Simulation summary

Ruddlesden-Popper SrSm2Al2O7 | PBEsol | bulk modulus: 176 GPa; vs expt.: bulk modulus 159.8 GPa (polycrystal, sound velocity)
Sc4AuSe3 (space group P2/c) | r²SCAN+SOC | near-Fermi-level density of states (DOS, window half-width ≈ 0.4 eV): 0.521 states/eV per atom
Ba3CuIn (space group C2/m, monoclinic) | vdW-DF-cx | near-Fermi-level density of states (DOS, window half-width ≈ 0.2 eV): 0.979 states/eV per atom
Ca2TiVO6 (space group C2/m, monoclinic) | PBEsol+DMFT | maximum PM-phase persistent d-shell moment: 0.893 μ_B | maximum instantaneous local moment of a d shell: 1.550 μ_B
CoGaGe (space group P4/nmm), (001) surface, 10.9 Å film | PBEsol | near-Fermi-level density of states (DOS, window half-width ≈ 0.2 eV): 0.617 states/eV per atom | largest single-site spin moment (m_max): 0.483 μ_B
ZnTe (space group P-3m1, trigonal), neutral interstitial H (H_{i}), 36 atoms per supercell | HSE06+D3(BJ) | calculated largest gap near EF: 1.698 eV | calculated gap between the highest occupied and lowest unoccupied levels: 0.000 eV; vs expt.: undoped ZnTe (cubic, F-43m): band gap 2.26 eV (300 K)
LaInAl (space group P-6m2, hexagonal) | PBEsol | lowest zone-center optical phonon frequency (negative if imaginary): 72.34 1/cm
Zr3Nb2Sn3 (space group P6_3/mcm, hexagonal), neutral Sn vacancy defect (Vac_{Sn}), 32 atoms per supercell | TM | near-Fermi-level density of states (DOS, window half-width ≈ 0.4 eV): 0.721 states/eV per atom